Crystal & Space group & Case & Theory & Remark & Result & experiment \\
\hline
rhombohedral In₄Al₃P₅As₂ & R3m, no. 160 & under 2 GPa & r2SCAN & - & V/N 23 Å^3/atom & - \\
tetragonal YLuK₂F₈ & P4/mmm, no. 123 & - & BEEF-vdW & - & calculated Eg 6.5 eV & - \\
tetragonal ordered Ge₀.₉Sn₀.₁ & I4̄, no. 82 & - & PBEsol+SOC & - & calculated Eg 0.0 eV & Ge0.9Sn0.1 (alloy, Fd-3m): smallest direct gap = 0.53 eV (film, 59 nm, 82 K, photovoltage spectroscopy) \\
tetragonal CSi₇ & P4̄m2, no. 115 & - & MEAM (force field) & - & V/N 18 Å^3/atom & - \\
trigonal ordered Mg₀.₁₂₅Cd₀.₅Zn₀.₃₇₅Se & P3m1, no. 156 & keeping the MgCd₄Zn₃S₈ lattice & HSE06 & - & calculated Eg 2.0 eV & - \\
rhombohedral YSc₂In₂N₅ & R3m, no. 160 & +0.5% [0001] uniaxial strain & LDA & - & calculated Eg 0.6 eV & - \\
monoclinic C₆H₆N₂OS₂ & P2₁, no. 4 & - & r2SCAN+D3(BJ) & - & V/N 11 Å^3/atom & volume = 11.79 Å³/atom (203 K, diffraction) \\
orthorhombic ordered Hg₀.₇₅Mg₀.₂₅S & Amm2, no. 38 & - & SOGGA11 & - & orientationally averaged effective hole mass (harmonic average) 0.344 m0; GH 19.28 GPa; Hill Young's modulus EH 50.03 GPa; Voigt-Reuss-Hill Poisson ratio ν_VRH 0.298; longitudinal wave speed cL in a polycrystal 3.432 km s⁻¹ & - \\
tetragonal TiTa₄Mn₅ & P4/mmm, no. 123 & - & PBEsol & - & ΔEf -0.3 eV/atom & - \\
Fe5CoNi6 & Immm & - & PET-OMat-S (machine-learned potential) & without LO-TO splitting & maximum zone-center phonon frequency (no LO-TO splitting) 282 cm-1 & - \\
tetragonal CrNbCN & P4/mmm, no. 123 & - & PBEsol & - & V/N 10 Å^3/atom & - \\
B2 W₀.₅Mo₀.₅ & Pm3̄m, no. 221 & - & SevenNet-0 (machine-learned potential) & without LO-TO splitting & maximum zone-center phonon frequency (no LO-TO splitting) 103 cm-1 & - \\